{"compound": "CN2NbTi2", "space_group": "No. 156", "method": "PET-OMAD-S (machine-learned potential)", "modulus of rigidity (Hill average) [GPa]": 161.3, "E_VRH [GPa]": 401.9, "c11 [GPa]": 462.9, "c12 [GPa]": 146.3, "c13 [GPa]": 177.7, "c33 [GPa]": 443.1}
{"compound": "B1 NZr", "system": "pressurized to 5 GPa", "method": "PET-OMAD-S (machine-learned potential)", "remark": "without LO-TO splitting", "highest phonon wavenumber at q = 0 (without LO–TO splitting) [cm^-1]": 524}
{"compound": "ceria (CeO2)", "space_group": "No. 225", "method": "rev-vdW-DF2", "computed direct gap E_g,dir [eV]": 1.950, "lab value": "smallest direct gap = 3.37 eV (fluorite, powder, diffuse reflectance)"}
{"compound": "antifluorite Mg2Si", "system": "under uniaxial strain of -1.5% in the [001] direction", "method": "PET-OMat-S (machine-learned potential)", "mean atomic volume [Å3/atom]": 21.3, "lab value": "unstrained Mg2Si (Fm-3m): volume = 21.22 Å³/atom (diffraction)"}